DFT results

## NbWS3Se (C2/m), +1.5% biaxial strain in the (100) plane
GFN1-xTB (tight binding) results
remark: doubtful: the cells may differ in a second way, such as a distortion that only some of them made, so their differences needn't come from the stated change
V/N: 17.4 Å³/atom

## orthorhombic Fe7Pt8Mn (Cmmm, orthorhombic)
PBEsol results
V/N: 13.5 Å³/atom

## orthorhombic PSe2F (Amm2, orthorhombic)
PBE results
V/N: 28.2 Å³/atom

## rhombohedral TiFeO3 (R3c, rhombohedral)
MACE-MPA-0 (machine-learned potential) results
V/N: 11.0 Å³/atom
lab value: TiFeO3 (R-3): volume = 10.53 Å³/atom (diffraction)

## BaHfZn2 (P4/mmm)
PBEsol results
V/N: 22.6 Å³/atom

## orthorhombic CdZn2Te3 (C2221, orthorhombic)
bond-order (force field) results
V/N: 29.5 Å³/atom

## cubic Al3InP4 (P-43m, cubic)
SCAN results
V/N: 21.6 Å³/atom

## tetragonal SnGeC6 (P-42m, tetragonal)
LDA results
V/N: 9.3 Å³/atom

## zinc-blende CdSe (F-43m)
LAK results
V/N: 30.5 Å³/atom
lab value: CdSe (P63mc): volume = 28.05 Å³/atom (diffraction)

## orthorhombic ZrTiSi4 (F222, orthorhombic)
optB86b-vdW results
V/N: 15.4 Å³/atom

## monoclinic Ge2SiN4 (P21/m, monoclinic)
PET-OMAD-S+D3(BJ) (machine-learned potential) results
V/N: 11.6 Å³/atom

## Hf3VWC5 (R3m)
PBEsol results
V/N: 11.1 Å³/atom

## orthorhombic HfV3O8 (Immm, orthorhombic)
MACE-MPA-0 (machine-learned potential) results
V/N: 11.0 Å³/atom

## NiAg2Al5 (Pmm2)
EAM (force field) results
remark: doubtful: it relaxed to a cell whose proportions differ from the given one's by over 8%
V/N: 16.1 Å³/atom

## monoclinic TiVSi4 (P2/c, monoclinic)
r2SCAN results
V/N: 13.2 Å³/atom

## tetragonal La2FeSiO6 (P4/mmm, tetragonal)
MACE-MPA-0 (machine-learned potential) results
V/N: 11.6 Å³/atom